Computed values

formula; space group; system; expt.; functional; remark; result
Mo2Ba3O9; R-3c; -; -; r2SCAN+rVV10; -; "theoretical density 6.14 g/cm^3; formation energy with respect to competing phases -5 meV atom⁻¹; E_coh 6.02 eV/atom"
In2TeS4; C2/m; carriers: both; -; HSE06; -; "smallest HSE06 direct gap between the top two valence bands near the band edge 0.60 eV; larger of the average electron and hole effective masses in HSE06 1.424 m_e"
AlOs2Tb2; Immm; -; -; r2SCAN; 4f moments left out; net magnetization 0.00 μB per atom
AcB6; Pm-3m; -; -; r2SCAN; -; B0 179 GPa
YCsTe4; P4/nbm; -; -; HSE06; -; calculated minimum vertical gap between the valence and conduction bands 1.50 eV
Bi2Ga4O9; Pbam; -; band gap 2.75 eV (powder); HSE06; -; calculated VBM–CBM gap 4.32 eV
aluminum arsenite; R-3; -; -; r2SCAN+rVV10, without spin-orbit coupling, over all directions; -; electron effective mass m* 1.47 m_e
SnGa4O8; C2/m; element: O, site: O3; -; the Bethe-Salpeter equation for an X-ray absorption spectrum (on r2SCAN's bands); at one of O's 4 sites; σ_abs at the first O K-edge XAS peak (BSE) 2.34 Mb
Ba2HfO4; I4/mmm; -; -; HSE06; -; average volume per atom 16.7 Å³ per atom
Cr5B2P; I4/mcm; (114) surface; -; r2SCAN; -; surface energy per unit area 2.48 J m⁻²
ordered BeTe0.6Se0.4; C2; temperature: 600, bands: hse06, carriers: holes, doping: 19; -; r2SCAN's bands fitted to HSE06's (with spin-orbit coupling); -; HSE06 band gap of the underlying bands, including spin–orbit coupling 2.61 eV
strontium lanthanum aluminate; Cmcm; (010) facet; -; r2SCAN; -; valence band maximum below the vacuum level 4.15 eV